First-principles data

- Br6 Ge1 Zn1 (R3, rhombohedral), isolated sheet, layer count 1: PBEsol+D3 EA 5.48 eV
- ordered Sn0.75Si0.25S2 (C2/m, monoclinic), isolated sheet, 2L: r2SCAN+rVV10 EA 5.36 eV
- rhombohedral GeSe (R3m, rhombohedral), isolated sheet, layer count 1: GGA-PBEsol (remark: doubtful) EA 3.84 eV [expt.: GeSe (Pnma): electron affinity 4.27 eV (ionisation energy less the band gap)]
- HgSbSe2S, sheet: GGA-PBEsol (remark: doubtful) EA 4.85 eV
- β-ThCl4, (110) facet, film 9.0 angstroms in thickness: r2SCAN+rVV10 EA 4.42 eV
- α-SnO (P4/nmm), sheet, 2 layers: PBE+D3(BJ) EA 3.48 eV [expt.: SnO (P4/nmm): electron affinity 3.8 eV (printed film about 4 nm thick, UPS)]
- ordered PbS0.6Te0.4 (R-3m, rhombohedral), (11-20) facet, film 4.3 angstroms in thickness: GGA-PBEsol EA 3.29 eV
- tetragonal gamma-LiAlO2, (001) facet, film 7.8 angstroms in thickness: GGA-PBE EA 2.47 eV
- wulfenite (PbMoO4), (001) facet, film 6.2 angstroms in thickness: RPBE EA 3.88 eV
- zinc-blende AlAs (F-43m), (110) surface, 16.2 Å film: PBE+D3(BJ) EA 4.34 eV [expt.: AlAs (F-43m): electron affinity 3.5 eV (approximate value)]
- CuGaSSe (P3m1), (11-20) surface, 7.7 Å film: GGA-PBE EA 4.38 eV
- In2SeS, sheet: WC (remark: doubtful) EA 4.57 eV
- Ge, (001) facet, 10.0 Å thick hydrogen-passivated film: GGA-PBEsol EA 3.62 eV
- Be1 Cd1 S1 Se1 (R3m, rhombohedral), (11-20) facet, film 3.9 angstroms in thickness: GGA-PBE EA 3.43 eV
- B1 N2 Sb1 (R3m, rhombohedral), (11-20) facet, film 5.8 angstroms in thickness: GGA-PBEsol (remark: doubtful: the cells may differ in a second way, such as a distortion that only some of them made, so their differences needn't come from the stated change) EA 3.09 eV
- As1 Ga1 In2 Sb2 (P3m1, trigonal), (11-20) facet, film 6.7 angstroms in thickness: HSE EA 4.25 eV
- S2 Sc2 Se1, isolated sheet: GGA-PBEsol EA 5.16 eV
- GaAlN2 (Pmn21), (100) surface, 7.9 Å film: PBE+D3(BJ) EA 3.49 eV
- SnSi2 (Imm2), (010) surface, 6.1 Å film, hydrogen-capped: BLYP EA 3.51 eV
- TiVO4 (I-4m2), (100) surface, 3.8 Å film: r²SCAN EA 4.72 eV
- shcherbinaite (V2O5), (010) facet, film 11.6 angstroms in thickness: GGA-PBEsol EA 5.44 eV [expt.: V2O5 (Pmmn): electron affinity 6.46 eV]
- Bi1 Ge1 Sb1 Te4, isolated sheet: optB88-vdW EA 4.35 eV
- Ge2 Sb2 Te5 (P-1, triclinic), (110) facet, film 10.1 angstroms in thickness: HSE (remark: doubtful: the step to a band edge, which was taken from another method's bands, may not hold here) EA 4.42 eV
- ordered GaP0.5Sb0.5 (R3m, rhombohedral), (11-20) facet, film 8.3 angstroms in thickness: r2SCAN+D3(BJ)-ATM EA 3.93 eV